First-principles data

Q: What does LDA give for TlMgScI₂Br₄ in C2, no. 5 (remark: doubtful: it relaxed to a cell whose proportions differ from the given one's by over 8%)?
A: The formation enthalpy is -1.8 eV atom⁻¹.

Task: estimate the PBEsol result for Zr2InN in P63/mmc.
Answer: formation enthalpy -1.2 eV atom⁻¹

Task: estimate the HSE06 result for Zr₂AgSi (zirconium silver silicide) in P4/mmm, no. 123.
Answer: calculated band gap E_g 0.0 eV

Q: What does r2SCAN give for copper diphosphide in P2₁/c, no. 14?
A: The atomic volume is 16 Å^3/atom.
Experimentally, CuP2 (P21/c) has a volume of 16.14 Å³/atom (diffraction).

Q: What does r2SCAN give for V₅Al intermetallic in Cmmm, no. 65?
A: The distance from aluminum to the furthest atom in its first coordination sphere is 3.048 Å.

Q: What does PBEsol give for HfZrCSe in P-6m2 (remark: without LO-TO splitting)?
A: The highest-frequency Γ mode without LO–TO splitting is 581 cm⁻¹.

Task: estimate the PET-OMAD-S (machine-learned potential) result for In₃PAsSb in P3m1, no. 156.
Answer: polycrystalline shear modulus in the Voigt-Reuss-Hill approximation 22.40 GPa, Young's modulus E in the Hill approximation 58.72 GPa, C11 84.97 GPa, C12 36.03 GPa, C13 31.81 GPa and C33 95.54 GPa

Task: estimate the optPBE-vdW result for Hg₃In₃As₂PSe₃ in Cm, no. 8 (+4.5% biaxial strain parallel to (010)).
Answer: E_strain 29.50 meV atom⁻¹ and mean in-plane stress (negative in compression) 3.388 GPa

Task: estimate the LDA result for ZnIn₂S₂Se₂ in C2, no. 5.
Answer: reciprocal of the direction-averaged inverse hole effective mass 0.297 m₀

Task: estimate the optB88-vdW result for V3Mo3Au2 in R32 (on the lattice of V3Mo3Ni2).
Answer: calculated band gap E_g 0.0 eV

Task: estimate the r2SCAN result for K₂AuAgS₂ (potassium gold silver sulfide) in C2/m, no. 12 (remark: without LO-TO splitting).
Answer: highest-frequency Γ mode without LO–TO splitting 348 cm⁻¹

Task: estimate the r2SCAN result for HfTi₃Si₂C₆ in P3m1, no. 156 (+1.5% biaxial strain parallel to (0001)).
Answer: E_strain 5.851 meV atom⁻¹ and mean in-plane stress (negative in compression) 4.853 GPa

Task: estimate the PET-OMat-S (machine-learned potential) result for CaLu₂S₃ (calcium lutetium sulfide) in P3̄m1, no. 164.
Answer: formation enthalpy -2.0 eV atom⁻¹

Q: What does EV93 give for Cd₂InPN₄ in Pmn2₁, no. 31 (in the unit cell of Mg₂InPN₄) (remark: doubtful)?
A: The average high-frequency dielectric constant is 5.609 and the long-wavelength index of refraction (isotropic average) is 2.368.

Q: What does LAK give for Al₆P₅As in C222, no. 21 (ε_[010] = +2.4%, uniaxial)?
A: The calculated minimum direct energy gap is 2.207 eV.

Task: estimate the SCAN result for CsRb₂Au₃Sb₂ (cesium rubidium gold antimonide) in R3̄m, no. 166.
Answer: formation enthalpy -0.6 eV atom⁻¹